First-principles data

Within PBEsol, CaLi$_2$ [#139] is found to have a min. optical phonon freq. at Γ (imag. as negative) of 175.6 cm⁻¹.
LiC [#225] was studied in r2SCAN+D3(BJ), where its near-Fermi-level density of states (DOS, window half-width ≈ 0.2 eV) equals 0.546 states/eV per atom, its average v$_F$ equals 5.621 10⁵ m/s and its ΔE (vs. Immm phase) equals 2116 meV atom⁻¹.
GdY [#166] was studied in PET-OMat-S (machine-learned potential) (remark: not the ground state), where its elastic stiffness constant C$_{44}$ equals 13.51 GPa, its Poisson's ratio (Voigt–Reuss–Hill average) equals 0.297, its aggregate compressional wave velocity V$_P$ equals 2.951 km s⁻¹, its aggregate shear-wave velocity V$_S$ equals 1.587 km s⁻¹ and its Debye temperature derived from elastic moduli equals 165.1 K.
6H-ZnSe (-1.5% uniaxial strain along [1-100]) was studied in Stillinger-Weber (force field), where its energy difference ΔE with respect to the unstrained lattice equals 1.149 meV atom⁻¹ and its uniaxial tensile stress (negative in compression) equals -1.072 GPa.
alpha-Cr$_2$O$_3$ (+1.5% uniaxial strain along [11-20]) was studied in PBEsol, where its highest spin magnetic moment among all atomic sites equals 2.123 μB, its energy difference ΔE with respect to the unstrained lattice equals 1.194 meV atom⁻¹ and its uniaxial tensile stress (negative in compression) equals 2.839 GPa. Experimentally, unstrained Cr2O3 (corundum, R-3c) has an ordered moment of 2.8 μB (for Cr, neutron diffraction).
Within PBEsol, KNaGa$_2$O$_4$ [#1] is found to have an energy per atom referenced to the C2/m atomic arrangement of 1.128 meV atom⁻¹.
PbGa$_2$O$_4$ [#9] was studied in PBEsol, where its mean atomic volume equals 15.1 Å³/atom. Measurements on PbGa2O4 (P1) find a volume of 15.07 Å³/atom (diffraction).
Ba$_2$AlNbO$_6$ [#225] was studied in PBEsol, where its bulk modulus B$_0$ equals 173 GPa.
Within r²SCAN, V$_3$Fe$_8$CdO$_{16}$ [#25] is found to have a highest spin magnetic moment among all atomic sites of 4.010 μB.
Within MACE-MPA-0 (machine-learned potential), Ti$_2$PdZn [#123] (remark: without LO-TO splitting) is found to have an ω$_{max}$(Γ) of 211 cm⁻¹.
Within PBE, Ag$_2$Cu$_3$InSn$_2$ [#6] (-1% uniaxial strain along [010]) is found to have a longest Sn bond length in the first coordination shell of 3.109 Å and an average transverse strain of 0.366 %.
Within LDA, WMo2N3 [C2/m] (+6.75% shear strain between [001] and [010]) is found to have a near-Fermi-level density of states (DOS, window half-width ≈ 0.4 eV) of 0.473 states/eV per atom.
A sheet of ZrSSe was studied in PBEsol (remark: doubtful), where its ionization energy equals 5.75 eV.
LuVAg [Fmm2] (on the lattice of LuVCd) was studied in revPBE, where its calculated bandgap energy equals 0.00 eV.
GeHfO4 [P-6m2] was studied in r²SCAN, where its theoretical density equals 3.467 g/cm³, its mean nearest-neighbour distance equals 1.779 Å, its lattice parameter along the a axis equals 5.994 Å, its unit cell dimension c equals 9.701 Å and its average distance from the Hf site to its 4 nearest neighbors equals 1.931 Å.
Tl$_2$SnPbI$_6$ [#123] (on the lattice of Cs2SnPbI6) was studied in PBE, where its calculated minimum vertical band gap equals 0.665 eV.